Computed values

Task: estimate the MACE-MPA-0 (machine-learned potential) result for tetragonal Ba₂GeO₄ (I4/mmm) (+1% axial strain in the [001] direction).
Answer: atomic volume 15.5 Å^3/atom

Q: What does r2SCAN+D3(BJ) give for cubic H₄Si (I-43m) (remark: doubtful: two programs disagree under rev-vdW-DF2)?
A: The atomic volume is 12.8 Å^3/atom.

Q: What does PET-MAD-S 1.6 (machine-learned potential) give for trigonal Al₃Ru₂ (P-3m1)?
A: The atomic volume is 15.3 Å^3/atom.

Task: estimate the vdW-DF2 result for Nb2TiSnS8 (P-1).
Answer: atomic volume 23.3 Å^3/atom

Q: What does DFT-PBEsol give for rhombohedral Ag₂Br₆GeSn (R3)?
A: The atomic volume is 28.8 Å^3/atom.

Task: estimate the r2SCAN+rVV10 result for orthorhombic MoTe₄Zr (Pmmn).
Answer: atomic volume 27.9 Å^3/atom

Task: estimate the r2SCAN+rVV10 result for trigonal InNi₂PdSb (P3m1) (P = 7.5 GPa).
Answer: atomic volume 15.4 Å^3/atom

Task: estimate the optB88-vdW result for Te (P3121).
Answer: atomic volume 34.7 Å^3/atom
In the lab, Te (P3121) shows a volume of 33.94 Å³/atom (diffraction).

Q: What does DFT-r2SCAN give for SiSn (Cm) (at 6 GPa)?
A: The atomic volume is 24.8 Å^3/atom.

Q: What does DFT-HSE06 give for orthorhombic AlCaGa₂Mg (F222)?
A: The atomic volume is 21.2 Å^3/atom.

Q: What does DFT-r2SCAN give for orthorhombic Mn₂TaTi₄V₃ (Amm2) (+2% axial strain in the [100] direction)?
A: The atomic volume is 14.6 Å^3/atom.

Task: estimate the r2SCAN+D3(BJ)-ATM result for RbScTeSe (P1).
Answer: atomic volume 30.4 Å^3/atom